formula  space group  system  functional  remark  theoretical band gap [eV]  experimental value
Mg3ZnCd2S3Se3  Cm  -3% uniaxial strain along [010]  HSE06@PBE  -  2.56  -
Si2N2O  Cmc21  -  r2SCAN  -  5.61  -
ZrSnS4  P-3m1  -  HSE06@PBE  -  1.77  -
Ge3Si3N8  Cc  -  HSE06@PBE  -  5.01  -
W2Mo2S5Se3  P3m1  +1.5% isotropic strain within the (0001) plane  GFN1-xTB (tight binding)  doubtful: it relaxed to a cell whose proportions differ from the given one's by over 8%  0.00  -
PtAgCuAl  Pmmm  under uniaxial strain of -0.8% in the [010] direction  optB88-vdW  -  0.00  -
HfZrCu2Si4  P4mm  (001) in-plane biaxial strain of +2%, no out-of-plane cell relaxation  PBEsol  -  0.00  -
lead titanate  Amm2  -  PBEsol  -  2.06  -
boron nitride  Fmm2  -  PBE  -  3.45  BN (hexagonal, P63/mmc): band gap = 5.8 eV (298 K)
Hf4TiSnS12  -  2D slab  SCAN  -  0.77  -
rock-salt lead telluride  Fm-3m  under uniaxial strain of +1.2% in the [001] direction  GW (G₀W₀@PBE)  -  1.07  unstrained PbTe (rock salt, Fm-3m): band gap = 0.19 eV (4 K, earlier experiment)
gold(III) oxide  Fdd2  -  PBE  -  0.97  -
LaYGa2O6  P4/mmm  at 6 GPa  HSE06@PBE  doubtful: the pseudopotential, basis or grid may have caused an error  4.85  -
Sc2Ge2Te5  P-3m1  +6.75% shear strain between [1-100] and [0001]  r2SCAN  -  0.72  -
In2Te3  -  sheet, on the lattice of Sb2Te3  HSE06+D3(BJ)  -  1.42  -
GeBiSbTe4  -  2D slab  optB88-vdW  -  0.36  -